Computed values

BaSnZrTiO6 (No. 216) by PBE+U → volume 13.8 A^3/atom
B2 ScAg (Pm-3m) by MACE-MPA-0 (machine-learned potential) → volume 20.4 A^3/atom [expt.: volume = 19.86 Å³/atom (diffraction)]
TiNiCu (I4mm), +2% uniaxial strain along [110] by PET-OMat-S (machine-learned potential) → volume 13.1 A^3/atom
MgTiO3 (No. 140) by PET-OMat-S+D3(BJ) (machine-learned potential) → volume 10.4 A^3/atom [expt.: MgTiO3 (R-3): volume = 10.25 Å³/atom (diffraction)]
LiLaSb2O7 (No. 119) by PET-OMat-S (machine-learned potential) → volume 14.2 A^3/atom
ordered W0.75Mo0.25S1.75Se0.25 (No. 156) by MACE-MPA-0+D3(BJ) (machine-learned potential) → volume 18.2 A^3/atom
gamma-P3N5, at 4 GPa by PET-OMat-S (machine-learned potential) → volume 9.3 A^3/atom [expt.: P3N5 (Imm2) at ambient pressure: volume = 9.25 Å³/atom (diffraction)]
YCo4Al8 (No. 139) by DFT-PBEsol → volume 14.0 A^3/atom
Sn2GeSeTe2 (No. 164), -1.6% biaxial strain in the (0001) plane by PET-OMAD-S (machine-learned potential) → volume 27.2 A^3/atom
Si2GeSn (P3m1) by DFT-r2SCAN → volume 24.2 A^3/atom
Na2ClI (R-3m) by DFT (LDA) → volume 25.4 A^3/atom
Ge2SiN4 (No. 11) by SevenNet-l3i5+D3(BJ) (machine-learned potential) → volume 11.8 A^3/atom
CoNi2Sn6 (No. 164) by DFT-PBE → volume 20.5 A^3/atom
LuNd2Ni3Si6 (No. 65) by DFT-PBE → volume 17.1 A^3/atom
ordered WReS0.5Se3.5 (No. 6), +3.6% uniaxial strain along [100] by r²SCAN+D3(BJ) → volume 20.5 A^3/atom
TlGaBi2 (P4/mmm) by PET-MAD-S 1.6 (machine-learned potential) → volume 29.4 A^3/atom
PbTi3O4H6 (No. 225), at 12 GPa by PET-OMat-S+D3(BJ) (machine-learned potential) → volume 8.5 A^3/atom
zinc-blende GaAs, -1.5% biaxial strain in the (001) plane by DFT-r2SCAN → volume 22.4 A^3/atom [expt.: unstrained GaAs (F-43m): volume = 22.59 Å³/atom (diffraction)]
ordered Sr0.25Ca0.75F2 (No. 221), +1% uniaxial strain along [111] by DFT-PBEsol → volume 14.0 A^3/atom
Fe3Co2 (No. 69), +1.5% biaxial strain in the (001) plane by PET-OMat-S (machine-learned potential) → volume 11.6 A^3/atom
AgInBi (No. 44) by DFT-r2SCAN → volume 25.1 A^3/atom
ordered GaAs0.5Sb0.5 (No. 160) by DFT (LDA) → volume 25.0 A^3/atom
PtNi2Cu (No. 187) by DFT-PBE → volume 12.7 A^3/atom
PbSiC2 (No. 156), -1% biaxial strain in the (0001) plane by DFT-PBE → volume 14.1 A^3/atom